MgCd$_{2}$WO$_{6}$ (space group No. 146) / GW (G0W0 from HSE06) / calculated band gap: 4.39 eV
ZnAlBS$_{4}$ (space group No. 82) / HSE06 / calculated band gap: 4.14 eV
Sn$_{3}$Se$_{4}$Te$_{2}$ (space group No. 164), +1.6% uniaxial strain along [11-20] / HSE06+D3(BJ) / calculated band gap: 0.00 eV
calcium monotelluride (CaTe) (space group No. 194), +1.5% uniaxial strain along [1-100], other dimensions held / r2SCAN / calculated band gap: 2.06 eV; vs experimental value: unstrained CaTe (Fm-3m): optical gap 4.1 eV
RuRh3 (space group I4/mmm) / PBEsol / calculated band gap: 0.00 eV
Pd$_{2}$NiSn (space group No. 225) / HSE06 / calculated band gap: 0.00 eV
CdZn$_{2}$S$_{3}$ (space group No. 119) / HSE03 / calculated band gap: 2.63 eV
ordered GeBiTe$_{1.5}$Se$_{1.5}$ (space group No. 8) / HSE06+D3(BJ) / calculated band gap: 0.80 eV
chalcopyrite beryllium silicon nitride / mBJ / calculated band gap: 5.14 eV
Au4BP (space group P4/mmm) / HSE06 / calculated band gap: 0.00 eV
IrPtNi$_{2}$Ge$_{2}$ (space group No. 99) / HSE06 / calculated band gap: 0.00 eV
Rb2PdF2Br2 (space group Pmm2) / GW (G0W0 from PBEsol) / calculated band gap: 3.60 eV
GaB (space group No. 160) / HSE06 / calculated band gap: 0.00 eV
AuCu5 (space group P-62m), on the lattice of AuZn5 / HISS+SOC / calculated band gap: 0.00 eV
Ca$_{2}$C$_{3}$ (space group No. 12) / MS-B86bl / calculated band gap: 1.27 eV
ordered Al$_{0.5}$In$_{1.5}$SSe$_{2}$ (space group No. 1) / HSE06 / calculated band gap: 2.15 eV
InGa4PSb4 (space group R3m) / WC / calculated band gap: 0.00 eV
Ga$_{6}$Se$_{5}$S (space group No. 156), at 1.5 GPa / evGW@r2SCAN / calculated band gap: 2.09 eV
Y4PNS2 (space group P2/m) / rVV10 / calculated band gap: 0.00 eV
calcium dioxide (CaO$_{2}$) (space group No. 33), -2% biaxial strain in the (001) plane / HSE06 / calculated band gap: 5.85 eV
Sn$_{3}$Ge$_{3}$Se$_{2}$Te$_{4}$ (space group No. 8) / HSE06 / calculated band gap: 0.48 eV
lutetium(III) sulfide (Lu$_{2}$S$_{3}$) (space group No. 11) / DD-RSH-CAM / calculated band gap: 3.50 eV; vs experimental value: Lu2S3 (R-3c): band gap 3.44 eV (295 K, optical absorption edge)
Au$_{6}$MgAl (space group No. 225) / r2SCAN / calculated band gap: 0.00 eV
RbC$_{2}$N$_{2}$Br (space group No. 12), -2.25% biaxial strain in the (001) plane, other dimensions held / GW (G0W0 from HSE06) / calculated band gap: 8.59 eV
CeFeGe$_{3}$ (space group No. 107), -2% uniaxial strain along [001] / LDA / calculated band gap: 0.00 eV; vs experimental value: unstrained CeFeGe3 (BaNiSn3 type, I4mm): band gap 0 eV (a metal, no gap)
PtGeS (space group No. 29) / GW (G0W0 from HSE06) / calculated band gap: 1.74 eV
Be$_{3}$CdZn$_{3}$Se$_{7}$ (space group No. 160) / PBEsol / calculated band gap: 1.27 eV
D022 NbGa$_{3}$, +1.6% uniaxial strain along [001] / PBEsol+DMFT / calculated band gap: 0.00 eV
RbCd$_{4}$P$_{2}$As (space group No. 166) / HSE06 / calculated band gap: 0.49 eV
Sc2VZnN (space group P4/mmm) / PBEsol+DMFT / calculated band gap: 0.00 eV
LaTaO4 (space group I41/a), at 1.5 GPa / r2SCANh+SOC / calculated band gap: 6.10 eV
LuInF$_{4}$ (space group No. 15) / PBEsol / calculated band gap: 2.59 eV